DFT results

We ran Tersoff (force field) on ordered Si0.5Ge0.5 (P3m1) ((10-10) biaxial strain, ε = +2%) and found that its E_strain is 9.407 meV per atom and its ⟨σ∥⟩ (tension positive) is 3.445 GPa.
We ran SevenNet-l3i5 (machine-learned potential) on ordered Zr0.25Ti0.75Si (P2_1/m) and found that its formation energy per atom is -0.8 eV per atom.
When GeO2 (germanium dioxide) (I-4m2) (ε_biax = +2% in the (100) plane, all other strains zero) is calculated with DFT-LDA, the theoretical minimum vertical band gap is 4.082 eV. Experimentally, unstrained GeO2 (rutile, P42/mnm) has a band gap of 4.68 eV.
We ran DFT (PBEsol) on CdMn2O4 (cadmium manganite) (I4_1/a) (at the lattice parameters of MgMn2O4) and found that its N(E) within ~0.4 eV of EF is 0.279 states/eV per atom, its spin polarization ratio near the Fermi energy is 43.28 % and its largest atomic spin magnetic moment is 3.565 μ_B.
We ran DFT (PBE) on S3SeTe2Zn6 (P3m1) ((0001) biaxial strain, ε = +1.6%) and found that its me* is 0.14 m0.
We ran DFT (PBEsol) on Si2Sn (I-4m2) (at the lattice parameters of GeSi2) and found that its average nearest-neighbor distance ⟨dNN⟩ is 2.356 Å and its ⟨dNN⟩ (Sn site, 4-fold coordination) is 2.441 Å.
When NbO6Pb2Sc (Pmm2) is calculated with DFT (PBEsol) (remark: doubtful), the me* is 0.90 m0.
When In2GaB3N6 (Cm) is calculated with DFT (PBEsol), the ⟨dNN⟩ (B site, 4-fold coordination) is 1.672 Å.
We ran HSE06@PBE on AgRb5Te3 (P-62m) and found that its theoretical band gap is 1.7 eV.
When Cs2F3Na (P-3m1) is calculated with DFT (PBE), the me* is 0.43 m0.
When Au (Im-3m) is calculated with DFT (PBE), the volume is 18 A^3/atom. Experimentally, Au (Fm-3m) has a volume of 16.88 Å³/atom (293 K, diffraction).
We ran DFT (PBEsol) on N6Nb4VZr (P3m1) (at 4 GPa) and found that its a-axis length is 3.075 Å, its unit cell dimension c is 14.98 Å, its calculated density is 8.088 g/cm^3, its average nearest-neighbor distance ⟨dNN⟩ is 2.155 Å, its min. Nb–1NN distance is 2.172 Å and its maximum first-shell Nb–neighbour separation r_max is 2.191 Å.